Calculated properties

formula & space group & case & method & volume [Å³/atom] & measured \\
\hline
CsPt50 & I4/m & - & PBEsol & 15 & - \\
N9Sc2Ti6W & R3m & - & r2SCAN & 10 & - \\
Ru3Ta & P-6m2 & - & r2SCAN & 15 & - \\
Ga4HfTa2 & I4/mmm & - & r2SCAN & 17 & - \\
AlGa2V & I4/mmm & - & r²SCAN+rVV10 & 14 & - \\
Ag8O27Ru8 & C222 & - & r2SCAN & 12 & - \\
tetragonal Cu2S & - & - & r2SCAN & 15 & volume = 15.02 Å³/atom (diffraction) \\
Ni2TaSi & P63/mmc & - & PBEsol & 13 & - \\
Fe3Mn3Ni2Zr4 & P-6m2 & - & r2SCAN & 15 & - \\
Ag16O48PdTa14W & R-3 & - & r²SCANh & 12 & - \\
Cs4Zr5O12 & P63/mmc & - & r²SCAN+rVV10 & 17 & - \\
Ga4O9Sc2 & P-3c1 & - & HSE06 & 11 & - \\
Cu31S16 & P1 & - & r2SCAN & 15 & - \\
C12HgN11O12Rb11S & P1 & - & r²SCANh & 19 & - \\
Mg2Ni2O9Ta2 & Pbcn & - & r²SCAN+U & 11 & - \\
F6GeSr & P-1 & NM calculation & r2SCAN & 13 & - \\
W2AlGeSi2 & Aem2 & - & r2SCAN & 14 & - \\
SrZrGeO5 & C2/c & - & r2SCAN & 14 & - \\
kusachiite (Bi2CuO4) & - & - & r²SCAN+U+rVV10 & 15 & volume = 14.96 Å³/atom (30 K, diffraction) \\
Nb5Sb4 & I4/m & - & r2SCAN & 21 & volume = 21.02 Å³/atom (diffraction) \\
double perovskite CaO6Sr2W & P2_1/c & - & r2SCAN & 14 & volume = 13.84 Å³/atom (293 K, diffraction) \\
CaB2O4 & P63 & - & r2SCAN & 9 & CaB2O4 (Pccn): volume = 10.35 Å³/atom (diffraction) \\
In4Ni & Cmce & - & r²SCAN+rVV10 & 22 & - \\
As6Mg3Ni20 & Fm-3m & - & r2SCAN & 13 & - \\
MoO6TiZn & Pbcn & - & HSE06 & 11 & - \\
ClKMoO5P & P4/nmm & - & r²SCAN+U & 17 & - \\
B3GaHf3In & P321 & - & r2SCAN & 15 & - \\
Hf8Zr13Nb6N27 & Fm-3m & - & r2SCAN & 12 & - \\
In3SeTe2 & I4/mmm & - & r²SCAN+rVV10 & 28 & - \\
MgO13Sr4V3 & P-1 & - & r²SCAN+U & 15 & - \\
GeO4Ti & P3_121 & - & HSE06 & 17 & - \\
MoO10TiV2 & P2_1 & - & r²SCANh & 15 & - \\